Computed values

compound	space group	system	functional	remark	calculated Eg [eV]	measured
BiVO5	C2/c	on the lattice of VSbO5	GGA-PBEsol	-	1.08	-
BiLiCs2Cl6	Fm-3m	-	HSE06@PBE	-	4.51	-
CrO2	Fm-3m	on the lattice of WO2	GAM	-	0.00	-
titanite-type CaGe2O5	C2/c	-2% uniaxial strain along [010]	RS-DDH	-	5.77	-
alpha-AuO2F6	-	-	B3LYP	-	2.36	-
AlCu	Cmcm	on the lattice of SnCu	HSE12+SOC	-	0.00	unstrained AlCu (C2/m): band gap 0 eV (metallic, no gap)
CrHfSi2C4	P3m1	-	HISS	doubtful	0.43	-
VTi3CN3	P4mm	-	HSE06 hybrid DFT	-	0.00	-
Cd4Te3Se	Amm2	-	r2SCAN meta-GGA	-	1.00	-
Li2O	P42/mnm	+3% biaxial strain in the (001) plane, other dimensions held	HSE06 hybrid DFT	-	4.74	unstrained Li2O (Fm-3m): band gap 8.0 eV (single crystal)
HgMg3Se4	P-43m	+2.4% biaxial strain in the (111) plane, other dimensions held	HSE06 hybrid DFT	-	2.07	-
Ta2SrBaN2S4	I4mm	-	r2SCAN meta-GGA	doubtful: the gap is so narrow that the bands may be crossed or inverted	0.09	-
SeS2	C2	+1% uniaxial strain along [010]	rev-vdW-DF2	doubtful: it relaxed to a cell whose proportions differ from the given one's by over 8%	1.33	-
TeO2	Fdd2	-	r2SCANh	doubtful: the step to a band edge, which was taken from another method's bands, may not hold here	4.34	TeO2 (P41212): optical gap 3.69 eV (from a Tauc plot for an indirect gap, at room temperature, by diffuse reflectance, on a powder)
2H-WS2	-	at 2 GPa	HSE06+D3(BJ)	-	1.41	WS2 (layered van der Waals crystal, P63/mmc): band gap 1.4 eV (300 K, ionic liquid-gated ambipolar transistor transfer curves)
Ge2BiSbSe5	Cm	+1% uniaxial strain along [100], other dimensions held	HSE06 hybrid DFT	-	0.43	-
Hg4As5P3	P1	-	HISS	-	1.65	-
Ga2In5Sb7	R3m	-	r2SCAN+D4	-	0.00	-
AlTe	P-3m1	-	HSE06+D3	-	1.70	-
RbCs3As4H4	P1	at 1 GPa	HSE06 hybrid DFT	-	1.23	-
Rb2TeS2	Cmc21	+3% biaxial strain in the (001) plane	B3PW91	-	2.34	-
Cd2SiS4	I-42m	+3% uniaxial strain along [100]	HSE06 hybrid DFT	-	3.11	-
AlO	Immm	-	HSE06 hybrid DFT	-	2.84	-
Al3PSb2	P3m1	+0.8% uniaxial strain along [0001]	LC-ωPBE	-	5.44	-
TlAgCs2Cl5F	I4mm	-	DFT-LDA	-	0.00	-
antifluorite Rb2Te	Fm-3m	-	AM05	-	2.00	Rb2Te (phase not stated): band gap 3.3 eV
AlRbBr3Cl3	P1	-	DD-r2SCANH	-	5.14	-
Al2CaO4	P21/m	-	AM05	-	5.20	-
MgCdZn2O4	R3m	-	r2SCAN+D3(BJ)	-	0.80	-
Sn3CaSrO8	Cm	-	r2SCAN+D3(BJ)-ATM	-	3.18	-
delafossite InCuO2	-	-1.5% uniaxial strain along [11-20]	r2SCAN meta-GGA	-	0.67	-
Ti8Fe3Ni	P422	-	HSE06 hybrid DFT	-	0.00	-